Simulation summary

Task: estimate the r2SCAN+rVV10 result for HfRhZn (Pnma).
Answer: bulk modulus B0 163 GPa

Task: estimate the PBEsol result for Tm6Ni2Sn (Immm) (wavelength: 633, thickness: 10).
Answer: color coordinate b* 3, chroma C* 3, solar absorptivity of a planar surface 42 %, visible light transmittance of a film 10 nm thick 27 %, width of the hyperbolic energy window 0.00 eV and reflectance contrast between polarisations at 633 nm 13 points

Q: What does r2SCAN, harmonic give for Sr4AuZn3 (Pmm2)?
A: The highest phonon frequency calculated with r2SCAN is 151 cm^-1, the r2SCAN frequency of the softest cell-doubling mode (imaginary shown as negative) is 22 cm^-1, the upper-to-lower edge frequency ratio of the lowest phonon band gap (r2SCAN, 1 if no gap) is 1, the 1D u_rms(Zn) at 0 K (r2SCAN) is 0.0544 Å, the Zn phonon band center from r2SCAN is 101 cm^-1 and the average force constant of the Zn atoms from the r2SCAN meta-GGA is 43 N/m.

Task: estimate the r2SCAN result for Pt4B3 (C2/c).
Answer: ρ 15.31 g/cm³, E_compound − E_competing phases 63 meV atom⁻¹, cohesion energy 6.06 eV per atom and DOS(EF) 0.25 per eV per atom

Q: What does r2SCAN give for Hf3Nb2Ga3 (P63/mcm)?
A: The cell volume per atom is 18.4 Å^3/atom.
Experiment gives it a volume of 18.30 Å³/atom (diffraction).

Q: What does r2SCAN give for LaCu3Al2 (Cmmm)?
A: The width of the hyperbolic energy window is 0.00 eV, the chroma C* is 1, the CIELAB lightness is 78.9, the CIE a* is 0.00, the color coordinate b* is -1 and the smallest eigenvalue of the plasma frequency tensor is 4.63 eV.

Q: What does r2SCAN+U give for KFeMo2O8 (P-3m1)?
A: The ρ is 3.48 g/cm³ and the E_compound − E_competing phases is -7 meV atom⁻¹.
As measured, KFeMo2O8 (P-3c1) has a density of 3.48 g/cm³ (X-ray density).

Q: What does r2SCAN+rVV10 give for CrGeS3 (R-3)?
A: The maximum local magnetic moment is 2.74 μB, the Js is 0.00 T and the energy gain of the FM state over the most stable alternative spin configuration is -4 meV per magnetic atom.

Task: estimate the r2SCAN, without spin-orbit coupling, over all directions result for IrSb2 (P21/c).
Answer: me* 0.75 m0

Task: estimate the r2SCAN+rVV10 result for CaSc2S4 (Pnma).
Answer: G 42 GPa and E 107 GPa

Q: What does r2SCAN give for CaGaN (P4/nmm)?
A: The G is 57 GPa and the E is 139 GPa.

Q: What does HSE06 give for Ca2PtN2 (I4/mmm) (remark: without spin-orbit coupling)?
A: The assured valence-band density of states effective mass at the HSE06 level is 1.25 m0.

Q: What does Boltzmann equation in r2SCAN give for Bi2FeO6 (C2/c) (temperature: 300)?
A: The average frequency-normalised phonon broadening at room temperature at the r2SCAN level is 9.2 %.

Q: What does HSE06 give for SrIn2As2 (P63/mmc)?
A: The calculated bandgap is 0.20 eV.

Q: What does r2SCAN give for La2Rh2Ge (C2/c)?
A: The calculated bandgap is 0.00 eV.

Q: What does r2SCAN give for SrMgBi2 (I4/mmm)?
A: The magnetic moment is 0.00 μB per atom.